compound	space group	system	theory	remark	result	measured
hcp holmium	P63/mmc	-	r2SCAN0	4f moments left out	μ_spin(Ho) 0.43 Bohr magnetons	ordered moment = 9.7 μB (for Ho, neutron diffraction)
rock-salt yttrium monosulfide	-	-	GGA-PBE	-	volume per atom 21.1 Å³ per atom	volume = 20.65 Å³/atom (diffraction)
half-Heusler BiLuPt	F-43m	-	RPBE	-	volume per atom 25.5 Å³ per atom	-
zinc-blende CuCl	F-43m	-	rVV10	-	bulk modulus B0 53 GPa	bulk modulus = 39.3 GPa (sphalerite)
iron aluminate spinel	-	-	PBE+U	-	computed VBM–CBM gap 2.64 eV	-
calcium metagermanate perovskite	Pnma	-	rVV10	-	formation enthalpy -2.39 eV atom⁻¹	CaGeO3 (P-1): formation enthalpy = -1280 kJ/mol (298 K, thermochemical tables)
polydymite (trinickel tetrasulfide)	-	-	GGA-PBEsol	-	volume per atom 14.4 Å³ per atom	volume = 15.10 Å³/atom (diffraction)
calcite-type iron borate	R-3c	-	rVV10	without LO-TO splitting	maximum zone-center phonon frequency (no LO-TO splitting) 1122 cm⁻¹	-
AuGa2	Fm-3m	-	LDA	-	polycrystalline shear modulus G 20.1 GPa; isotropic Young's modulus 56.4 GPa; isotropic Poisson's ratio 0.404; elastic constant C11 115 GPa; elastic constant C12 88.7 GPa; elastic constant C13 88.7 GPa	-
BaHgS2	Pmc21	-	rVV10	-	unit-cell parameter a 4.257 Å; b-axis lattice constant 14.534 Å; c-axis length 7.403 Å	a = 4.217, b = 14.409, c = 7.335 Å (296 K, diffraction, on the paper's own axes)
filled skutterudite CeOs4P12	-	-	optB86b-vdW	-	bulk modulus B0 179 GPa	bulk modulus = 150 GPa (filled skutterudite, LaFe4P12 type, x-ray diffraction)
Bi4O3(BO3)2	P21/c	-	r2SCAN+D4	-	formation enthalpy -1.81 eV atom⁻¹	-
antimony selenoiodide	Pnma	geometry: r2SCAN-rVV10	DD-r2SCANH with spin-orbit coupling	-	computed VBM–CBM gap 1.92 eV	optical gap = 1.66 eV (single crystal, 300 K, optical transmission)
B3Cr5	I4/mcm	-	LDA	-	formation enthalpy -0.46 eV atom⁻¹	formation enthalpy = -248.9 kJ/mol (tetragonal, 298 K)
tetragonal CeC2	I4/mmm	-	r2SCAN-L	-	volume per atom 15.7 Å³ per atom	volume = 16.21 Å³/atom (diffraction)
cubic tin(II) telluride	-	-	LDA	-	formation enthalpy -0.27 eV atom⁻¹	formation enthalpy = -14.5 kcal/mol (298 K)
NaP2S6Sm	P21/c	-	r2SCAN0	-	volume per atom 22.2 Å³ per atom	volume = 21.80 Å³/atom (diffraction)
lutetium nickel borocarbide	I4/mmm	-	revPBE+D3	-	longitudinal velocity of sound 5.92 km s⁻¹; shear sound velocity 3.01 km s⁻¹; TD 454 K	Debye temperature = 360 K (calorimetric, specific heat)
wurtzite indium nitride	-	-	PBE+D3	-	volume per atom 15.7 Å³ per atom	volume = 15.39 Å³/atom (diffraction)
Ga4Mn	Im-3m	-	revPBE	-	formation enthalpy -0.17 eV atom⁻¹	-
hcp magnesium	-	-	B3LYP	without LO-TO splitting	maximum zone-center phonon frequency (no LO-TO splitting) 244 cm⁻¹	highest zone-centre phonon = 7.23 THz (hcp, 290 K, Γ3+ mode, from force-constant fit to measured phonon data)
I4STl6	P4/mnc	-	revPBE	it relaxed far from the starting structure	unit-cell parameter a 10.168 Å; c-axis length 10.295 Å	a = 9.176, c = 9.588 Å (293 K, diffraction)
gallium trichloride	C2/m	-	LAK	-	computed VBM–CBM gap 4.81 eV	-
α-strontium metatantalate	-	-	vdW-DF3-opt2	-	unit-cell parameter a 11.064 Å; b-axis lattice constant 7.644 Å; c-axis length 5.613 Å	a = 11.013, b = 7.632, c = 5.621 Å (diffraction, on the paper's own axes)
silver orthoperiodate	R-3c	based on the r2SCAN crystal structure	evGW0	-	computed lowest direct bandgap 1.31 eV	band gap = 1.4 eV (optical)
Pt3Ta	P21/m	-	r2SCANh	-	formation enthalpy -0.83 eV atom⁻¹	-
zirconium nickel tin half-Heusler	-	-	r2SCAN0	-	bulk modulus B0 141 GPa	-
pyrite-type silicon diphosphide	Pa-3	-	HSE06	-	unit-cell parameter a 5.689 Å	a = 5.704 Å (cubic pyrite-type, powder X-ray diffraction)
lithiophilite (lithium manganese phosphate)	-	-	RPBE	in its own antiferromagnetic order	magnetization M 0.00 μ_B/atom	-
potassium ferrite	Pbca	-	r2SCAN+D3	in its own antiferromagnetic order	magnetization M 0.00 μ_B/atom	-
K2CuIn3Se6	C2/c	-	GGA-PBE	-	unit-cell parameter a 11.714 Å; b-axis lattice constant 11.732 Å; c-axis length 21.876 Å; beta 97.84 deg	-
sillenite Bi12O20Ti	-	-	GGA-PBE	-	formation enthalpy -1.37 eV atom⁻¹	-